Simulation summary

Calculations on As2Ga3InSb2 in Pm with HSE06 hybrid DFT (remark: doubtful: the gap is so narrow that the bands may be inverted) yield a reciprocal of the direction-averaged inverse hole effective mass of 0.073 m_e.

In experiments on MnO (Fm-3m), the ordered moment is 4.61 μB (for Mn, at 2 K, by neutron diffraction, on a powder). Calculations on manganese monoxide in Cmc2_1 (under biaxial strain of -3% in the (001) plane) with vdW-DF-cx yield a largest local spin magnetic moment μ_spin of 4.132 Bohr magnetons.

Calculations on Rb2PdS2 in Immm with r2SCAN meta-GGA yield a static ε_r of 8.4.

Calculations on AlAsGaIn2Sb3 in P1 with PET-MAD-S 1.6 (machine-learned potential) yield a lowest zone-centre optic mode frequency (negative when imaginary) of 51.70 cm⁻¹.

With r2SCAN meta-GGA, we obtain for In4Al3As2Sb5 in R3m an a-axis lattice constant of 4.426 Å, a c-axis length of 76.10 Å, a mass per unit volume of 5.012 g/cm^3, an avg. NN distance r_NN of 2.668 Å, a shortest As–X distance (X in the first shell) of 2.472 Å and a longest As–neighbour distance in the first coordination sphere of 2.688 Å.

Calculations on Mo3S3Se2Te in Cm with rVV10 (remark: doubtful) yield a conduction-band effective mass of 0.69 m_e.

With r2SCAN+D3(BJ)-ATM, we obtain for GaLi2ScTe4 in I-4 a theoretical bandgap of 1.71 eV.

As measured, ZrGeO4 (I41/a) has a highest zone-centre phonon of 802 cm⁻¹ (powder, Raman spectroscopy). With GGA-PBEsol, we obtain for zirconium orthogermanate in Cmmm (remark: without LO-TO splitting) a highest-frequency Γ mode without LO–TO splitting of 781 cm⁻¹.

Calculations on dicopper tin trisulfide in Imm2 with HSE03 (remark: doubtful) yield a theoretical smallest valence-to-conduction band gap at the same k-point of 0.407 eV.

Calculations on TaCuAl in Imma with EAM (force field) (remark: doubtful: it relaxed to a cell whose proportions differ from the given one's by over 8%; without LO-TO splitting) yield a highest-frequency Γ mode without LO–TO splitting of 445 cm⁻¹.

Calculations on MoNb3W2 in P2/m with GGA-PBEsol (remark: without LO-TO splitting) yield a highest-frequency Γ mode without LO–TO splitting of 249 cm⁻¹.

With r2SCAN meta-GGA, we obtain for Al2RhRu2Ti in Cmmm (uniaxially strained by +2.4% along [010], zero transverse strain) a lowest zone-centre optic mode frequency (negative when imaginary) of 127.8 cm⁻¹.

With GGA-PBEsol, we obtain for MgSeTe2Zn2 in Imm2 a V/N of 27.5 A^3/atom.

Calculations on BiBr2S2Sb in P-1 with rVV10 yield a theoretical bandgap of 1.13 eV.

Calculations on K2Na4Rb2S3Se in I4mm with r2SCAN meta-GGA yield a mean high-frequency relative permittivity of 3.342, a direction-averaged n(0) of 1.828 and a birefringence n_∥ − n_⊥ relative to the optic axis of 0.003.

With vdW-DF-cx, we obtain for AlGaP3Tl in P3m1 a theoretical smallest valence-to-conduction band gap at the same k-point of 0.473 eV.